Compound & Space group & System & Method & Largest single-site spin moment (m_max) [μ_B] & experimental value \\
\hline
FeScLa2O6 & R-3 & at 5 GPa & PBEsol+U & 4.077 & - \\
Ti2WHfO8 & Imm2 & - & r2SCAN & 1.110 & - \\
SrEuSn3 & Pnna & - & PBE+U & 6.750 & - \\
Ba2MnMoO6 & Fm-3m & - & PW91 & 3.405 & ordered moment = 3.87 μB (for Mn, in a non-collinear model, at 1.5 K, by neutron diffraction, on a powder) \\
Mn4SeTe3 & P4mm & -1% biaxial strain in the (001) plane & LDA & 3.331 & - \\
LiCrSi2O6 & C2/c & spins ferromagnetic & PBE & 2.352 & LiCrSi2O6 (P21/c): ordered moment = 2.06 μB (for Cr, by neutron diffraction) \\
Co3O4 & Fd-3m & - & PBEsol & 2.185 & ordered moment = 3.26 μB (spinel, for Co, 4.2 K, Co2+ on tetrahedral A sites) \\
MoV2KO8 & C2/m & - & PBE+U & 0.880 & - \\